Computed values

| Compound | Symmetry | Case | experimental value | Method | Calculated min. direct gap [eV] |
|---|---|---|---|---|---|
| CuBi3O6 | P2/m | (110) surface, 9.5 Å film | - | HSEsol | 1.342 |
| Ga4SiO8 (001) surface | No. 12 | 15.1 Å film | - | HISS | 3.900 |
| Bi2Te2Se | No. 11 | - | Bi2Te2Se (kawazulite, rhombohedral tetradymite-type, R-3m): band gap 0.3 eV (single crystal, 295 K, infrared reflectance with Kramers-Kronig analysis) | LDA | 0.477 |
| lithium hexahydridoplatinate(IV) (Li2PtH6) | No. 225 | (111)-oriented surface, 7.6 Å film | - | GGA-PBEsol | 3.583 |